Calculated properties

According to rev-vdW-DF2, a neutral S vacancy (next to 1 Nb and 2 Sn) in SnHfNb2S8 (space group P2/m) (24-atom cell) has a N(E) within ~0.4 eV of EF of 0.390 states/eV per atom.
According to DFT-r2SCAN, GaSi2GeC3N (space group Pm, no. 6) has a polycrystalline longitudinal sound velocity of 9.578 km s⁻¹, a polycrystalline shear wave velocity of 5.946 km s⁻¹ and an elastic Debye temperature θD of 879.9 K.
According to DFT-r2SCAN, a V_Cu⁰ center in Hf2FeCu (space group Fm-3m, no. 225) (32-atom simulation cell, with respect to the elemental phases) has an energy of formation of 1.3 eV.
Measurements on CuAlTe2 (I-42d) find a band gap of 2.18 eV (single crystal, 80 K, absorption edge from transmission and reflection). According to DFT-HSE06, chalcopyrite CuAlTe2 has a theoretical max. energy gap near EF of 2.221 eV and a theoretical energy separation between the highest filled and lowest empty states of 2.221 eV.
According to DFT (LDA), β-TeO3 has a theoretical minimum direct band gap of 1.511 eV.
At the HISS level, the SrCO3 (1 1 0) surface (space group Ama2, no. 40) (5.4 Å thick) shows a conduction band minimum below the vacuum level of 1.7 eV.
According to SCAN+rVV10, a Ge_Ga center (site 5 of 5) in Ga5AlAsSb5 (space group Pm, no. 6) (1 out of 20) (remark: doubtful: it includes the strain energy of another functional's geometry) has a substitution energy E_sub of 0.9 eV.
At the PBEsol+U level, cubic CdO2 (space group Pa-3, no. 205) shows a theoretical energy band gap of 1.2 eV.